DFT results

1. WRuN (space group No. 129): PET-OMat-S (machine-learned potential) volume per atom 12 Å³ per atom
2. InAuNiSn (space group No. 156): PBE volume per atom 20 Å³ per atom
3. MgCd2ZnS4 (space group Amm2): MACE-MPA-0 (machine-learned potential) volume per atom 25 Å³ per atom
4. Au (space group No. 225): PBEsol+D3(BJ) volume per atom 16 Å³ per atom; vs measured: volume = 16.88 Å³/atom (293 K, diffraction)
5. Ga3As2N (space group No. 36): PW91 volume per atom 19 Å³ per atom
6. CaYAgGe (space group No. 12): PBE volume per atom 25 Å³ per atom
7. ordered Hf0.25Zr0.75O2 (space group No. 121): MACE-MPA-0+D3(BJ) (machine-learned potential) volume per atom 11 Å³ per atom
8. ordered PtGe0.5Si0.5 (space group No. 31): PET-OMat-S (machine-learned potential) volume per atom 16 Å³ per atom